At the LAK level, HfZrVN₃ [P6₃mc, #186] (remark: doubtful: it includes the strain energy of another functional's geometry) shows a formation enthalpy of -1.43 eV/atom.

According to GGA-PBEsol, AuSbAs₂ [I-42d, #122] has an average volume per atom of 26.7 Å³ per atom.

At the optB88-vdW level, Ni₇Ag [Fm-3m, #225] shows a density of states within about 0.2 eV of the Fermi energy of 1.550 states/eV per atom, an electron spin polarization in an energy window around EF of -76.53 % and a largest atomic spin magnetic moment of 0.606 μ_B.

According to CAM-B3LYP+SOC, Sb₂O₅ [Fdd2, #43] ((001)-plane biaxial strain: -2%) has a theoretical minimum direct band gap of 6.047 eV.

At the GGA-PBEsol level, CdAl₃N [Pm-3m, #221] shows a lowest Γ-point phonon frequency excluding acoustic modes (imaginary reported as negative) of 114.8 1/cm.

At the B3PW91 level, Li₂Sn₂Se₃ [C2/m, #12] shows a theoretical bandgap energy of 1.10 eV.

At the LAK level, AlPO4 [Cmmm] shows a formation enthalpy of -2.57 eV/atom. In experiments on AlPO4 (berlinite, hexagonal, P3121), the formation enthalpy is -2.995 eV/atom (298 K).

At the HISS level, Ti₂AlC [R-3m, #166] shows a theoretical bandgap energy of 0.00 eV. When Ti2AlC (MAX phase) is measured, the band gap is 0 eV (metallic, no gap).

According to GGA-PBEsol, V₄MoAl [P4/mmm, #123] (under 4 GPa) has a density of states within about 0.2 eV of the Fermi energy of 0.782 states/eV per atom.

According to r2SCAN+D3(BJ), HfVSe4 [P2/m] has a mass per unit volume of 6.671 g/cm3, an avg. NN distance rNN of 2.559 Å, an a of 6.075 Å, a b-axis length of 3.586 Å, a c-axis lattice parameter of 6.232 Å and a β (conventional cell) of 90.18 °.

At the LDA level, KAg₂Sb [Fm-3m, #225] (in the unit cell of KNa₂Sb) shows a density of states within about 0.2 eV of the Fermi energy of 0.236 states/eV per atom and a mean Fermi velocity ⟨vF⟩ of 6.219 10⁵ m/s.

At the rSCAN level, MgAuZn₂ [I4/mmm, #139] shows a density of states within about 0.2 eV of the Fermi energy of 0.195 states/eV per atom and a mean Fermi velocity ⟨vF⟩ of 11.12 10⁵ m/s.

At the r²SCAN level, K2HgSnSe4 [I-42m] (-1.5% biaxial strain in the (001) plane) shows an average volume per atom of 28.3 Å³ per atom. Measurements on unstrained K2HgSnSe4 (I-42m) find a volume of 28.27 Å³/atom (diffraction).

At the optB88-vdW level, ScAlIn [F-43m, #216] shows a theoretical bandgap energy of 0.00 eV.

At the GGA-PBEsol level, AgSb₃O₆ [P2/m, #10] shows a formation enthalpy of -0.97 eV/atom.

At the r²SCAN level, Au₃AgZn₄ [R-3m, #166] (under 10 GPa) shows an average volume per atom of 14.6 Å³ per atom.

According to r²SCAN, famatinite Cu₃SbS₄ [I-42m, #121] (uniaxial ε_[100] = +2%, ε⊥ = 0) has a theoretical bandgap energy of 0.00 eV. In the lab, unstrained Cu3SbS4 (famatinite, I-42m) shows a band gap of 0.74 eV (298 K).

At the HSE06 level, Pb₄S₂SeTe [I-4m2, #119] shows an a of 6.193 Å, a c-axis lattice parameter of 12.28 Å, a mass per unit volume of 7.750 g/cm3, an avg. NN distance rNN of 2.981 Å, a shortest Se–X distance (X in the first shell) of 3.101 Å and a longest Se bond length in the first coordination shell of 3.159 Å.

At the GGA-PBEsol level, CdSnAs₂ [P-4m2, #115] (remark: without LO-TO splitting) shows a top zone-centre optical mode of 220 1/cm.

According to vdW-DF3-opt1, MoN [P6₃/mmc, #194] (+1% axial strain in the [0001] direction) (remark: without LO-TO splitting) has a top zone-centre optical mode of 593 1/cm.

According to r²SCAN, PdRh₃ [P-6m2, #187] has an average volume per atom of 14.1 Å³ per atom.

According to r²SCAN, Ge₇C [Amm2, #38] ((001)-plane biaxial strain: +1.6%) (remark: without LO-TO splitting) has a top zone-centre optical mode of 521 1/cm.

According to PET-OMAD-S (machine-learned potential), B3 MgSe ((001)-plane biaxial strain: +2.4%) has an average volume per atom of 26.4 Å³ per atom.

According to r²SCAN, Sc₂ZrPt₃ [Immm, #71] has an average volume per atom of 18.8 Å³ per atom.

According to r²SCAN, InAl2NAs2 [I-4m2] has an a of 3.822 Å, a c-axis lattice parameter of 15.69 Å, a mass per unit volume of 4.818 g/cm3, an avg. NN distance rNN of 2.257 Å, a shortest In–X distance (X in the first shell) of 2.557 Å and a longest In bond length in the first coordination shell of 2.557 Å.

According to CHGNet 0.3.0 (machine-learned potential), BaSrMgMoO₆ [F-43m, #216] (under 5 GPa) has an average volume per atom of 12.8 Å³ per atom.

According to HSE06, Ba₂WAlO₆ [Fm-3m, #225] has a formation enthalpy of -2.67 eV/atom.

At the HSE06+D3 level, trigonal Se [P3121] (-0.75% uniaxial strain along [1-100]) shows an average volume per atom of 29.5 Å³ per atom. In the lab, unstrained Se (P3221) shows a volume of 27.10 Å³/atom (diffraction).

According to r²SCAN, In₂Ga₄As₃NSb₂ [P1, #1] has a mean separation ⟨d⟩ between nitrogen and its 4 closest neighbors of 2.122 Å.

At the rVV10 level, HgTeS₂ [C2/m, #12] shows an average volume per atom of 26.0 Å³ per atom.

At the PET-MAD-S 1.6+D3(BJ) (machine-learned potential) level, BaCu₂GeSe₄ [I222, #23] (biaxially strained by +1.5% in the (001) plane, cell otherwise fixed) shows an E_strain of 3.254 meV per atom and an average in-plane stress (tensile positive) of 1.330 GPa.

At the r²SCAN level, ordered In₀.₅Ga₀.₅Sb [P-4m2, #115] (sheared by +5.4% between the [110] and [001] axes) shows an E_strain of 9.652 meV per atom and a shear stress of 1.787 GPa.